crystal  symmetry  method  result  observed
AgPSe₄  C2/c, No. 15  r²SCAN+rVV10  nearest neighbours (P–Se) 2.14 Å; nearest neighbours (Ag–Se) 2.63 Å  -
NaPb2ICl4  C2/m  r²SCAN+rVV10  field gradient Vzz (I) -30.1 ×10²¹ V/m²; field gradient's asymmetry (I) 0.48; quadrupole coupling size (I) 501 MHz; highest NQR line (I) 144 MHz  -
BeGeNa₂O₄  P2₁/c, No. 14  r²SCAN  r2SCAN gap without the coupling 4.61 eV  -
O₁₇P₆Sr₂  P2₁, No. 4  r²SCAN  bulk over shear modulus 1.15; longitudinal sound speed 4.60 km/s; transverse sound speed 2.92 km/s; mean sound speed 3.21 km/s; Debye temperature 404 K; minimum lattice thermal conductivity 1.0 W/(m K)  -
C₁₈H₂₁O₆P  P1, No. 1  r²SCAN+rVV10  distance to the next valence band 0.69 eV  -
Au₂BaSb₂  P2₁/m, No. 11  r²SCAN+rVV10  mean Bader basin volume (Ba) 26.7 Å³; mean Bader basin volume (Au) 25.8 Å³; mean Bader basin volume (Sb) 26.5 Å³  -
BaZrS₃ (barium zirconium sulfide)  P6₃/mmc, No. 194  HSE06  computed least direct gap 0.61 eV; computed band gap with spin-orbit coupling 0.61 eV; computed least direct gap with spin-orbit coupling 0.61 eV  BaZrS3 (Pnma): band gap 1.78 eV (powder, diffuse reflectance), band gap 1.88 eV (powder, diffuse reflectance)
Cr₂Ni₉Sn  P4/mmm, No. 123  r²SCAN  nearest neighbours (Ni–Ni) 2.48 Å; nearest neighbours (Cr–Ni) 2.49 Å; nearest neighbours (Ni–Sn) 2.54 Å  -